Simulation summary

formula & symmetry & system & theory & remark & result & experiment \\
\hline
BiKO₂ & C2/c & - & DFT-PBEsol & - & density 6.199 g/cm³; lattice constant a 7.779 Å; lattice constant b 7.874 Å; lattice constant c 5.978 Å; β of the conventional cell 125.0 °; mean distance from the K site to its 6 nearest neighbours 2.780 Å & a = 7.831, b = 7.909, c = 5.969 Å (single crystal, single-crystal diffraction, on the paper's own axes) \\
Zn2PS4 & I-42m & - & hybrid DFT (HSE06) & - & calculated band gap 0.00 eV & - \\
PbZn3Te2Se2 & Cmm2 & - & PET-OMat-S (machine-learned potential) & - & bulk modulus 34 GPa & - \\
In₂WAsO₈ & Cmmm & - & MS1 & - & calculated band gap 0.00 eV & - \\
SiTe₂ (silicon ditelluride) & I4̄2d & - & B3LYP & - & calculated band gap 2.15 eV & - \\
NaCuHgSiS4 & I-4 & - & HISS & - & calculated band gap 2.44 eV & - \\
InNaSe₂ & P3̄m1 & (0001) in-plane biaxial strain of -3%, no out-of-plane cell relaxation & DFT (LDA) & - & calculated smallest direct gap 1.347 eV & - \\
CuFr₄Br₃ & Cmmm & - & PET-MAD-S 1.6+D3(BJ) (machine-learned potential) & doubtful: it relaxed to a cell whose proportions differ from the given one's by over 8% & volume 47.6 Å³/atom & - \\